Computed values

Crystal & Symmetry & System & Method & Remark & Result & experiment \\
\hline
CoGe$_{8}$Ir$_{7}$ & R3, no. 146 & - & r2SCAN & - & volumetric mass density 14.41 g/cc; ⟨d$_{NN}$⟩ 2.519 angstrom; lattice parameter a 6.860 angstrom; cell length c 16.84 angstrom; average bond length from Co to its 13 closest atoms 2.753 angstrom; average bond length from Ir to its 13 closest atoms 2.797 angstrom & - \\
(11$\bar{2}$0) Mg$_{2}$P$_{2}$Sr surface & P$\bar{3}$m1, no. 164 & 6.4 Å film & HSE12s & - & computed direct gap E$_{g}$,dir 1.741 eV & - \\
infinite-layer CaCuO$_{2}$ & - & F substituting for O ($\mathrm{F_{O}}$), 1 in 16 & LDA & doubtful: it includes the strain energy of another functional's geometry & energy of substitution -1.22 eV & - \\
AgGaS2 & Pmn21 & - & SevenNet-0 (machine-learned potential) & - & cell volume per atom 22.7 Å3/atom & AgGaS2 (I-42d): volume 21.30 Å³/atom (diffraction) \\
ordered YSc$_{1.5}$In$_{1.5}$N$_{4}$ & Cmm2, no. 35 & neutral missing Sc atom ($\mathrm{V_{Sc}}$) (site 1 of 2), 32-atom cell, from the pure elements & PBEsol & doubtful & ΔE$_{f}$ 8.79 eV & - \\
ilmenite magnesium titanate & - & Fe substituting for Mg ($\mathrm{Fe_{Mg}}$), 1 in 8 & rMS-RPBEl & - & cell spin magnetic moment 4 μB; maximum atom-resolved spin moment 3.601 μB & - \\
ZrPd3 & I4/mmm & (100) surface, 5.9 Å film & PBEsol & - & near-Fermi-level density of states (DOS, window half-width ≈ 0.2 eV) 0.736 states/eV per atom & - \\
Ga$_{2}$GeSe & I$\bar{4}$2d, no. 122 & - & mBEEF & - & average electron effective mass 0.05 mₑ & - \\